{"compound": "CdHgMg4S6", "space_group": "P3m1", "method": "PET-OMat-S (machine-learned potential)", "energy of formation [eV/atom]": -1.1}
{"compound": "K2Sn2Se5O", "space_group": "No. 1", "method": "PBEsol", "remark": "doubtful: it relaxed to a cell whose proportions differ from the given one's by over 8%", "energy of formation [eV/atom]": -0.7}
{"compound": "LiBaGaBi2", "space_group": "I-4m2", "method": "r2SCAN+D3(BJ)", "remark": "doubtful: it includes the strain energy of another functional's geometry", "energy of formation [eV/atom]": -0.7}
{"compound": "CsLiZnTe2", "space_group": "I-4m2", "method": "PBEsol", "elastic Debye temperature [K]": 181.3}
{"compound": "epsilon-TiO", "system": "+3% biaxial strain in the (0001) plane", "method": "GFN1-xTB (tight binding)", "volume [Å³/atom]": 11, "lab value": "unstrained TiO (Fm-3m): volume = 9.11 Å³/atom (diffraction)"}
{"compound": "AlB2P2As", "space_group": "No. 44", "system": "+0.5% biaxial strain in the (100) plane", "method": "HSE06", "volume [Å³/atom]": 15}
{"compound": "Ag2CrO2", "space_group": "No. 164", "method": "r2SCAN+SOC", "density of states within about 0.2 eV of the Fermi level [states/eV per atom]": 0.351, "largest spin moment on one atom [μB]": 2.731, "largest orbital moment on one atom, in size [μB]": 0.026}
{"compound": "ordered Ga0.125Al0.875P", "space_group": "No. 156", "method": "r2SCAN0", "computed band gap [eV]": 3.3}